Computed values

Within r²SCAN, PbLi2GeTe4 (I-42m) is found to have a hole effective mass mh* harmonically averaged over directions of 0.440 mₑ.
Ga2Gd6CO (Fm-3m) was studied in PBEsol, where its Voigt-Reuss-Hill Poisson ratio ν_VRH equals 0.227, its polycrystalline longitudinal sound velocity equals 4.290 km s⁻¹, its polycrystalline shear wave velocity equals 2.550 km s⁻¹ and its Debye characteristic temperature from elastic data equals 301.2 K.
NiHf5 (P4/mmm) (in the Hf5Pd lattice) was studied in LDA, where its average DOS within approximately ±0.2 eV of the Fermi level equals 1.105 states/eV per atom.
TiSi3O8 (Pmmm) was studied in MS-B86bl, where its formation enthalpy equals -2.56 eV/atom.
NbTlO4 (P2/c) was studied in GW (G₀W₀@HSE06), where its calculated minimum direct band gap equals 4.108 eV.
Within HISS, Ag6Mg4SrBa (P6/mmm) (+4.5% biaxial (10-10) strain at constant perpendicular cell length) is found to have an average DOS within approximately ±0.4 eV of the Fermi level of 0.398 states/eV per atom.
AgC2N3 (Pnma) (-2% uniaxial strain along [001]) was studied in r²SCAN, where its lowest zone-center optical phonon frequency (negative if imaginary) equals -34.66 1/cm, its average high-frequency dielectric constant equals 3.443 and its directionally averaged long-wavelength refractive index equals 1.855.
Within sX-LDA, B3 beryllium monosulfide is found to have a cell volume per atom of 13.9 Å3/atom.
Within HSE06, MgIrZn2 (P4/mmm) is found to have a cell volume per atom of 14.7 Å3/atom.
GaIn2Y2N5 (R-3m) was studied in PBEsol, where its effective mass of electrons equals 0.15 mₑ.
ZrTaNb2N4 (Pmm2) was studied in MACE-MPA-0 (machine-learned potential), where its lowest zone-center optical phonon frequency (negative if imaginary) equals 134.3 1/cm.
Within PBEsol, KN3 (potassium azide) (P4/mmm) is found to have an εs of 6.5. As measured, KN3 (I4/mcm) has a static permittivity of 6.9.
CdPb4STe4 (R-3m) (+3% [1-100] uniaxial strain) was studied in HSE06, where its cell volume per atom equals 31.8 Å3/atom.
Within r2SCAN+rVV10, AlSiTe3 (P-31m) is found to have a formation enthalpy of -0.33 eV/atom.
Ag2Zn2CaBa (P-3m1) was studied in LDA, where its cell volume per atom equals 23.1 Å3/atom.
Within PBEsol, LuTeH (P-6m2) is found to have a calculated energy band gap of 1.29 eV.
Within LAK, In2CdZr (P4/mmm) (remark: doubtful: it includes the strain energy of another functional's geometry) is found to have a formation enthalpy of -0.24 eV/atom.
Li2NaO9 (Imm2) was studied in BLYP, where its average DOS within approximately ±0.4 eV of the Fermi level equals 0.310 states/eV per atom.
Within SCAN, Ga5Ti3 (Pmmm) is found to have a calculated energy band gap of 0.00 eV.
NiAl2Si (P63/mmc) was studied in LDA, where its formation enthalpy equals -0.19 eV/atom.
Within optB88-vdW, InAuMg2Se4 (Cm) is found to have an average DOS within approximately ±0.2 eV of the Fermi level of 0.072 states/eV per atom.
Within HISS, MgHgTe2 (Pmn21) (at 1 GPa) is found to have a cell volume per atom of 33.3 Å3/atom.
Within r2SCAN-L, Sr2SeH2 (I4/mmm) is found to have a formation enthalpy of -1.25 eV/atom.
ordered Si0.5Ge0.375Sn0.125 (Pm) was studied in LDA, where its formation enthalpy equals 0.07 eV/atom.
Within SCAN, Rh3V (Pm-3m) (-2.4% [001] uniaxial strain) is found to have a cell volume per atom of 13.1 Å3/atom. When unstrained Rh3V (Pm-3m) is measured, the volume is 13.66 Å³/atom (diffraction).
Within r²SCAN, LaAuGa6 (P4/mmm) (at 10 GPa) (remark: without LO-TO splitting) is found to have a highest phonon wavenumber at q = 0 (without LO–TO splitting) of 291 1/cm.
TiAg4Se4 (I-42m) was studied in r²SCAN, where its lowest zone-center optical phonon frequency (negative if imaginary) equals 14.64 1/cm.
AlMn3V2 (Cmmm) (-0.8% [100] uniaxial strain) was studied in r2SCAN+rVV10 (remark: doubtful), where its magnetic moment equals 0.67 μ_B/atom.
AlVO4 (aluminium orthovanadate) (F-43m) was studied in HSE06, where its cell volume per atom equals 20.7 Å3/atom.
Sc4AuZn3 (P4/mmm) was studied in AM05 (remark: doubtful: it includes the strain energy of another functional's geometry), where its formation enthalpy equals -0.48 eV/atom.
Within HSE06, Cd2Si2PSbAs2 (C2) (+1% uniaxial strain along [010]) is found to have a calculated energy band gap of 1.24 eV.
GaInZnSe4 (I-4) was studied in r²SCAN, where its cell volume per atom equals 25.7 Å3/atom.